Formula & Space group & System & measured & Theory & Bulk elastic modulus [GPa] \\
\hline
zinc-blende BeSe & F-43m & - & bulk modulus = 92.2 GPa & GGA-PBEsol & 79 \\
double perovskite cesium silver indium bromide & - & - & - & GGA-PBE & 22 \\
SbZn$_{3}$ & Pm$\bar{3}$m & lattice fixed to that of TiZn$_{3}$ & - & GGA-PBEsol & 189 \\
rutile NbO2 & P42/mnm & - & NbO2 (tetragonal, I41/a): bulk modulus = 235.8 GPa (298 K, adiabatic, Hill average from single-crystal constants, ultrasonic pulse) & GGA-PBE & 235 \\
TiMoN$_{2}$ & P$\bar{3}$m1 & - & - & DFT-LDA & 359 \\
KNa$_{2}$AgO$_{2}$ & I4mm & - & - & r²SCAN & 43 \\
CdI2-type hafnium diselenide & - & - & - & PBE+D3(BJ) & 37 \\
W (tungsten) & - & - & bulk modulus = 323.2 GPa (300 K) & GGA-PBEsol & 326 \\
ScPd$_{2}$In & Fm$\bar{3}$m & lattice fixed to that of ScAg$_{2}$In & - & GGA-PBE & 72 \\
Sr$_{2}$ZrRuO$_{6}$ & C2/m & - & - & SevenNet-0 (machine-learned potential) & 154 \\
Ge$_{5}$Si$_{9}$ & R3m & - & - & PET-MAD-S 1.6 (machine-learned potential) & 80 \\
KNaAl$_{2}$Te$_{4}$ & I422 & - & - & r²SCAN & 22 \\
ZnGa$_{2}$Se$_{4}$ (zinc gallium selenide) & I$\bar{4}$ & lattice fixed to that of ZnIn$_{2}$Se$_{4}$ & ZnGa2Se4 (defect stannite, I-42m): bulk modulus = 47 GPa (powder, 300 K, high-pressure X-ray diffraction) & GGA-PBE & 21 \\
La2Cl3I3 & Amm2 & - & - & MACE-MPA-0+D3(BJ) (machine-learned potential) & 25 \\
cubic strontium zirconium oxide & Pm$\bar{3}$m & - & SrZrO3 (Pnma): bulk modulus = 157 GPa (powder, quoted from McKnight et al. and Knight and Bull) & GGA-PBEsol & 165 \\
rock-salt KBr & Fm-3m & - & bulk modulus = 15.2 GPa (295 K, average of room-temperature measurements in Landolt-Börnstein) & GGA-PBE & 13 \\
MnFePtCo & P4mm & - & - & MACE-MPA-0 (machine-learned potential) & 183 \\
Mg4HfZrO8 & C2/m & - & - & MACE-MPA-0 (machine-learned potential) & 142 \\
GaAl4As5 & Imm2 & - & - & GFN1-xTB (tight binding) & 65 \\
LiAgClBr & P4/mmm & - & - & PBE+D3 & 38 \\
GaAl$_{2}$P$_{3}$ & P3m1 & - & - & PBE+D3(BJ) & 86 \\
TiCoPtCu & Pmmm & - & - & MACE-MPA-0 (machine-learned potential) & 201 \\
CuAu-ordered Ga2AsSb & P-4m2 & - & - & GGA-PBEsol & 59 \\
W$_{2}$CSi & P$\bar{6}$m2 & - & - & r²SCAN & 298 \\
CdZn2Te3 & Cm & Cm order with 44% unlike pairs & - & PET-OMat-S (machine-learned potential) & 39 \\
MnCuCd$_{2}$ & P4/mmm & - & - & MACE-MPA-0 (machine-learned potential) & 81 \\
YScAl$_{2}$As$_{4}$ & R$\bar{3}$m & - & - & PET-OMAD-S (machine-learned potential) & 86 \\
HfN (hafnium mononitride) & Fm$\bar{3}$m & lattice fixed to that of TiN & unstrained HfN (rock salt, Fm-3m): bulk modulus = 306 GPa (from single-crystal elastic constants) & GGA-PBE & 588 \\
PbCaF$_{4}$ & R$\bar{3}$m & - & - & PET-MAD-S 1.6+D3(BJ) (machine-learned potential) & 79 \\
NaNbSe2 & P63/mmc & - & - & GGA-PBE & 62 \\
AsGa$_{2}$AlN$_{4}$ & Pm & - & - & PET-MAD-S 1.6 (machine-learned potential) & 150 \\
In$_{2}$GaAl$_{3}$Sb$_{6}$ & Cm & - & - & PET-MAD-S 1.6 (machine-learned potential) & 48 \\